{"formula": "NiPdSe2", "sg": "Pnnm", "xc": "MACE-MPA-0 (machine-learned potential)", "Hill shear modulus [GPa]": 9.59, "VRH Young's modulus [GPa]": 27.82, "ν (Hill average)": 0.450, "polycrystalline longitudinal sound velocity [km/s]": 3.710, "aggregate shear-wave velocity V_S [km/s]": 1.119, "Debye temperature from elastic constants [K]": 146.2}
{"formula": "SnSi4CGe4", "sg": "No. 119", "xc": "AM05", "remark": "doubtful: it includes the strain energy of another functional's geometry", "heat of formation [eV/atom]": 0.28}
{"formula": "ordered Sn1.5Si1.5Pb", "sg": "No. 156", "xc": "PBEsol", "heat of formation [eV/atom]": 0.28}
{"formula": "ThZrTiO6", "sg": "No. 8", "case": "uniaxially strained by +0.8% along [100]", "xc": "MACE-MPA-0 (machine-learned potential)", "energy relative to the unstrained structure [meV per atom]": 0.374, "uniaxial stress (tension positive) [GPa]": 1.080}
{"formula": "C8H26Al2N4", "sg": "P-1", "case": "at 1.5 GPa", "xc": "HSE06+D3", "a [Å]": 5.849, "lattice constant b [Å]": 6.597, "lattice parameter c [Å]": 8.335, "density [g/cm3]": 1.287, "average nearest-neighbor distance ⟨d_NN⟩ [Å]": 1.178, "shortest H–neighbor distance in the first coordination shell [Å]": 1.089}
{"formula": "MgZnHg2SeTe3", "sg": "Aem2", "xc": "PBEsol", "atomic volume [A^3/atom]": 30.7}
{"formula": "LaY2Al3O9", "sg": "No. 8", "xc": "PBEsol", "atomic volume [A^3/atom]": 12.0}
{"formula": "scandium sesquioxide", "sg": "No. 194", "observed": "Sc2O3 (Ia-3): volume = 11.89 Å³/atom (296 K, diffraction)", "xc": "LC-ωPBE", "atomic volume [A^3/atom]": 12.2}
{"formula": "Cs2Te5", "sg": "C2/m", "xc": "HSE06", "calculated bandgap energy [eV]": 1.24}
{"formula": "TiWCo5RhAl4", "sg": "No. 47", "xc": "r2SCAN", "remark": "doubtful: it includes the strain energy of another functional's geometry", "heat of formation [eV/atom]": -0.43}
{"formula": "α-PbO2-type SnO2", "sg": "Pbcn", "case": "-1.2% uniaxial strain along [001]", "observed": "SnO2 (Pbcn): band gap = 3.74 eV (film, optical transmission)", "xc": "HSE06", "calculated direct gap E_g,dir [eV]": 3.254, "median photon energy of the optical transitions [eV]": 11.22, "energy relative to the unstrained structure [meV per atom]": 1.394, "uniaxial stress (tension positive) [GPa]": -2.959}
{"formula": "Sr3Bi2Se4Te2", "sg": "No. 166", "xc": "optB88-vdW", "atomic volume [A^3/atom]": 32.2}
{"formula": "ZrPt2Se6", "sg": "No. 12", "xc": "PBE0", "calculated bandgap energy [eV]": 1.58}
{"formula": "HfSi3O8", "sg": "No. 12", "xc": "r2SCAN", "heat of formation [eV/atom]": -3.03}
{"formula": "φ-AgIn2", "sg": "No. 140", "case": "uniaxially strained by +0.5% along [110]", "observed": "unstrained AgIn2 (I4/mcm): volume = 22.17 Å³/atom (diffraction)", "xc": "r2SCAN", "atomic volume [A^3/atom]": 22.4}
{"formula": "BaCu3O4", "sg": "No. 65", "xc": "AM05", "density of electronic states g(E) within roughly 0.2 eV on either side of the Fermi level [states/eV per atom]": 0.373, "largest local spin magnetic moment μ_spin [μ_B]": 0.000}
{"formula": "ordered Mg0.6Hg0.2Zn0.2S", "sg": "No. 160", "xc": "HSE06", "atomic volume [A^3/atom]": 22.7}
{"formula": "Co2Ag2Ir3", "sg": "No. 8", "case": "under biaxial strain of -1.6% in the (001) plane", "xc": "SevenNet-0 (machine-learned potential)", "energy relative to the unstrained structure [meV per atom]": 1.789, "mean biaxial stress (tension positive) [GPa]": -1.129}
{"formula": "Pd3Pt3Si8", "sg": "No. 10", "case": "in the unit cell of Pd3Pt3Ge8", "xc": "r2SCAN", "average nearest-neighbor distance ⟨d_NN⟩ [Å]": 2.499, "Si-site bond distance averaged over the first neighbor shell [Å]": 2.641}
{"formula": "RbAuF6", "sg": "No. 148", "case": "under biaxial strain of +1% in the (0001) plane", "xc": "SevenNet-0 (machine-learned potential)", "atomic volume [A^3/atom]": 18.1}
{"formula": "Mg2LaNbO6", "sg": "C2/m", "xc": "PBEsol", "heat of formation [eV/atom]": -2.81}
{"formula": "SrRh2SiGe", "sg": "No. 8", "xc": "PBEsol", "density of electronic states g(E) within roughly 0.4 eV on either side of the Fermi level [states/eV per atom]": 0.351}
{"formula": "ordered CaInAs0.25P0.75", "sg": "No. 6", "xc": "r2SCAN", "density of electronic states g(E) within roughly 0.4 eV on either side of the Fermi level [states/eV per atom]": 0.221}
{"formula": "ordered In0.75Ga0.25As0.25Sb0.75", "sg": "No. 160", "xc": "HSE06", "calculated bandgap energy [eV]": 0.00}